DFT results

## barium iron tantalate (Ba₂FeTaO₆) (P4/mmm), -1% biaxial strain in the (001) plane
PBE results
remark: not the ground state
cell volume per atom: 13.7 Å^3/atom

## 24R-silicon carbide, +2.4% uniaxial strain along [1-100]
non-SCC DFTB (tight binding) results
cell volume per atom: 10.7 Å^3/atom
lab value: unstrained SiC (24-layer polytype, R3m): volume 10.37 Å³/atom (diffraction)

## SrAl2ZrO6 (P4/mmm)
PBEsol results
cell volume per atom: 10.1 Å^3/atom

## Hf₂S₃Se₃Ti (Cm), -1.5% biaxial strain in the (001) plane
r²SCAN+D3(BJ) results
cell volume per atom: 22.1 Å^3/atom

## rutile-type calcium bromide, at 3 GPa
r²SCAN results
cell volume per atom: 31.0 Å^3/atom
lab value: CaBr2 (Pnnm) at ambient pressure: volume 32.74 Å³/atom (diffraction)

## indium bismuthide (InBi) (Immm), -1% uniaxial strain along [100]
PBEsol results
cell volume per atom: 28.8 Å^3/atom
lab value: unstrained InBi (P4/nmm): volume 29.88 Å³/atom (diffraction)

## NbOS₅TaTl₂ (Pmmm), at 1 GPa
PET-OMAD-S (machine-learned potential) results
cell volume per atom: 20.5 Å^3/atom

## CdHg₃S₃Se (Amm2)
Stillinger-Weber (force field) results
cell volume per atom: 25.7 Å^3/atom